Compound, Symmetry, Case, Method, Remark, Maximum zone-center phonon frequency (no LO-TO splitting) [cm⁻¹], lab value
MgTiBr6, #148, -, HISS, without LO-TO splitting, 277, -
Mg4Pb, #164, -, PBEsol, without LO-TO splitting, 250, -
ScPt2Zn, #123, -, PBEsol, without LO-TO splitting, 297, -
La2NiPdZn, #44, -, HSE06, without LO-TO splitting, 158, -
ZnPd2In, #194, -, PBEsol, without LO-TO splitting, 204, -
NiAg3O6, #65, -, CHGNet 0.3.0 (machine-learned potential), doubtful: it relaxed to a cell whose proportions differ from the given one's by over 8%; without LO-TO splitting, 582, -
SrAgAl, P-62m, -, PBEsol, without LO-TO splitting, 258, -
ScPb2TaO6, #87, -, MACE-MPA-0+D3(BJ) (machine-learned potential), without LO-TO splitting, 788, ScPb2TaO6 (Fm-3m): highest zone-centre phonon 830 cm⁻¹ (Raman scattering)
GdAu6Si2, P4/mmm, -, SevenNet-l3i5 (machine-learned potential), without LO-TO splitting, 429, -
MgLi3, #221, -, PET-OMat-S (machine-learned potential), without LO-TO splitting, 333, -
Sb3Ga2N5, #119, -, PBEsol, without LO-TO splitting, 640, -
Fe3B2, #127, -, PBEsol, without LO-TO splitting, 703, -
AuScO2, #166, -, SevenNet-l3i5+D3(BJ) (machine-learned potential), without LO-TO splitting, 611, -
Ni2Pd, P2/m, -, EAM (force field), without LO-TO splitting, 276, -
TlHF2, #166, -, PBEsol, doubtful; without LO-TO splitting, 1680, -
Zn4HgS2Te3, #8, -, MACE-MPA-0 (machine-learned potential), without LO-TO splitting, 276, -
iron digermanide (FeGe2), #136, -, PBEsol, without LO-TO splitting, 358, -
CdHg2Zn2S5, R3m, -, PBEsol, without LO-TO splitting, 332, -
MoMnOsZn, #216, -, MACE-MPA-0 (machine-learned potential), without LO-TO splitting, 211, -
Ti3Te2Se, #155, -, optPBE-vdW, without LO-TO splitting, 271, -
C2H6Cl5TaTe, #36, at 2 gigapascals, rVV10, without LO-TO splitting, 3114, -
LaZrNi2Ge2, #164, -, MACE-MPA-0 (machine-learned potential), without LO-TO splitting, 217, -
LiAgPbN2, #115, -, LDA, without LO-TO splitting, 468, -
Ba2PbTiO6, #225, +2% (001) biaxial strain, PBEsol, without LO-TO splitting, 706, -
NiPdSn2, #11, -, PET-OMat-S (machine-learned potential), without LO-TO splitting, 194, -
Ge2SnTiO6, #225, -, PBEsol, without LO-TO splitting, 879, -
cesium tellurate (Cs2TeO4), #139, -, r2SCAN, without LO-TO splitting, 752, -
Ca2ZnS3, P-3m1, -, MACE-MPA-0 (machine-learned potential), without LO-TO splitting, 327, -
Ge2SnC2, Ima2, -, PET-MAD-S 1.6 (machine-learned potential), without LO-TO splitting, 1198, -
CaYCo2Si, #44, -, PBEsol, without LO-TO splitting, 402, -
Ta2Nb2Ru5, #71, -, PET-OMat-S (machine-learned potential), without LO-TO splitting, 239, -
Mg3RuPd2Pb3, #189, -, PBEsol, without LO-TO splitting, 223, -